We ran DFT-HSE06 on CsPbI3 (Cmcm) and found that its calculated minimum direct band gap is 3.08 eV.

In the lab, MgWO4 (P2/c) shows a band gap of 4.06 eV (wolframite, monoclinic). We ran DFT-HSE06 on wolframite-type MgWO4 and found that its calculated minimum direct band gap is 4.94 eV.

We ran DFT-HSE06 on Rb2MgGeCl6 (R-3) and found that its calculated minimum direct band gap is 4.42 eV.

When LiNb(BO3)2 (R-3) is calculated with DFT-HSE06, the calculated minimum direct band gap is 4.93 eV.

When MgS (P63/mmc) is calculated with DFT-HSE06, the calculated minimum direct band gap is 4.04 eV.

We ran DFT-HSE06 on NaGa2AlF6 (Fm-3m) and found that its calculated minimum direct band gap is 5.14 eV.

We ran DFT-HSE06 on KNaHF (R3m) and found that its calculated minimum direct band gap is 5.92 eV.

When LiAlSnTe4 (I-4) is calculated with DFT-HSE06, the calculated minimum direct band gap is 1.72 eV.

We ran DFT-HSE06 on NaLaO2 (I41/amd) and found that its calculated minimum direct band gap is 4.63 eV.

Measurements on RhI3 (C2/m) find an optical gap of 1.2 eV (powder). We ran DFT-HSE06 on RhI3 (P-1) and found that its calculated minimum direct band gap is 1.42 eV.

We ran DFT-HSE06 on ordered K0.5Na0.5BO2 (R3) and found that its calculated minimum direct band gap is 6.01 eV.

When CsNbS3 (P63mc) is calculated with DFT-HSE06, the calculated minimum direct band gap is 1.14 eV.

When HgAl2S4 (Fd-3m) is calculated with DFT-HSE06, the calculated minimum direct band gap is 2.37 eV and the calculated band gap with SOC is 2.33 eV.

We ran DFT-HSE06 on monoclinic LuOF and found that its calculated minimum direct band gap is 6.55 eV.

In experiments on CaRe2O8 (phase not stated), the density is 4.94 g/cm³. When CaRe2O8 (P4/nnc) is calculated with DFT-HSE06, the calculated minimum direct band gap is 5.77 eV and the volumetric mass density is 4.34 g/cc.

When CsScTi2O6 (Imm2) is calculated with DFT-HSE06, the calculated minimum direct band gap is 4.51 eV.